When MgAu2Zn [P4/mmm] is calculated with TM, the volume is 16.1 Å³/atom. We ran PBEsol on RbNaLiP [R3m] and found that its volume is 27.9 Å³/atom. We ran PET-OMat-S (machine-learned potential) on Cd2YBiO6 [R3] and found that its volume is 14.5 Å³/atom. When Ir4PdAuZn6 [I4/mmm] (+2% uniaxial strain along [001]) is calculated with r2SCAN+SOC, the volume is 13.9 Å³/atom. We ran MACE-MPA-0+D3(BJ) (machine-learned potential) on Hf2TiGeC4 [P3m1] (remark: doubtful: it relaxed to a cell whose proportions differ from the given one's by over 8%) and found that its volume is 13.7 Å³/atom. We ran HSE06+D3(BJ) on NSe2O [P-1] and found that its volume is 19.0 Å³/atom. We ran rVV10 on hafnium dichloride [R3m] and found that its volume is 21.2 Å³/atom. When BaSrAsI [R3m] (-0.8% biaxial strain in the (11-20) plane) is calculated with PBEsol, the volume is 37.1 Å³/atom. We ran r2SCAN+rVV10 on Ca2SnI6 [C2/m] and found that its volume is 40.7 Å³/atom. We ran PET-OMat-S (machine-learned potential) on LaPdGa [Imm2] and found that its volume is 22.5 Å³/atom. When Nb4AgPd [Cmmm] is calculated with MACE-MPA-0 (machine-learned potential), the volume is 17.5 Å³/atom. We ran PET-OMAD-S (machine-learned potential) on Ga2BP3 [Cmc21] and found that its volume is 16.7 Å³/atom. We ran rVV10 on TiMnTe4 [P-3m1] and found that its volume is 27.3 Å³/atom. We ran PET-MAD-S 1.6 (machine-learned potential) on Ga2SbTeSe3 [Cm] and found that its volume is 28.6 Å³/atom. We ran HSE06 on SrAuSb [F-43m] and found that its volume is 28.7 Å³/atom. When SrAuSb (P63/mmc) is measured, the volume is 27.40 Å³/atom (diffraction). When In3AlSb2As2 [R3m] is calculated with PET-OMat-S (machine-learned potential), the volume is 31.3 Å³/atom. We ran LDA on PS2 [C2] (remark: doubtful: it relaxed to a cell whose proportions differ from the given one's by over 8%) and found that its volume is 19.7 Å³/atom. When Sc2Al3AgSe8 [Imm2] is calculated with PBEsol, the volume is 22.8 Å³/atom. We ran AM05 on CsK2Au3Bi2 [R-3m] and found that its volume is 32.2 Å³/atom. When wurtzite BeO [P63mc] (-0.75% biaxial strain in the (11-20) plane) is calculated with PBEsol, the volume is 6.8 Å³/atom. Experimentally, unstrained BeO (P63mc) has a volume of 6.90 Å³/atom (diffraction). We ran PET-OMAD-S (machine-learned potential) on HfPdSi [P-62m] and found that its volume is 15.9 Å³/atom. In the lab, HfPdSi (Pnma) shows a volume of 16.05 Å³/atom (diffraction). We ran HSE06 on Ti3Ni2Zn3 [P-62m] and found that its volume is 14.4 Å³/atom. We ran r2SCAN on Sc2InAlN4 [R-3m] (-0.75% biaxial strain in the (0001) plane) and found that its volume is 10.8 Å³/atom. When HfPt4Se9Te [P3m1] (+2.4% biaxial strain in the (0001) plane) is calculated with GFN1-xTB (tight binding) (remark: doubtful: it relaxed to a cell whose proportions differ from the given one's by over 8%), the volume is 20.3 Å³/atom.